DFT results

HfMoN2 [P-6m2, #187], (11-20) facet, 6.0 Å thick film; DFT-PBEsol; work function φ 3.98 eV
Mg3Sc, (111) thin film, roughly 8 angstroms thick; DFT-PBEsol; work function φ 3.72 eV
hcp rhodium [P63/mmc, #194], (0001) facet, 6.6 Å thick film; revPBE; work function φ 4.91 eV [expt.: Rh (fcc, Fm-3m): work function = 4.98 eV (298 K)]
TaMoN2 [P-3m1, #164], (10-10) facet, 10.0 Å thick film; optB88-vdW; work function φ 4.47 eV
IrCoSi2 [P21], (100) surface, 13.7 Å film; DFT-PBEsol; work function φ 4.82 eV
cobalt chloride (CoCl2), Li_Co in a sheet, 14.3% Li-doped; DFT-PBEsol; work function φ 6.28 eV
sederholmite (nickel selenide), (10-10) facet, 9.4 Å thick film; DFT (LDA); work function φ 5.26 eV
Ti3CN2 [P21/m], (100) surface, 5.2 Å film; DFT-PBE; work function φ 3.80 eV
D022 TaPd3 [I4/mmm], (100) surface, 5.9 Å film; r2SCAN+rVV10; work function φ 4.67 eV
gallium selenide (GaSe) [P63/mmc, #194], (11-20) facet, 3.8 Å thick film; DFT-PBE; work function φ 4.46 eV [expt.: GaSe (P-6m2): work function = 5.2 eV (ultraviolet photoemission in ultrahigh vacuum)]
delafossite PdCoO2 [R-3m, #166], (11-20) facet, 8.6 Å thick film; DFT-PBE; work function φ 4.70 eV [expt.: PdCoO2 (R-3m): work function = 7.8 eV (single crystal, (0001) face, scanning tunnelling microscopy)]
tetragonal BaFe2As2 [I4/mmm], (101) surface, 7.6 Å film; DFT-PBE (remark: doubtful); work function φ 3.17 eV [expt.: BaFe2As2 (122-type iron arsenide, I4/mmm): work function = 1.8 eV ((001) face, photoemission spectroscopy)]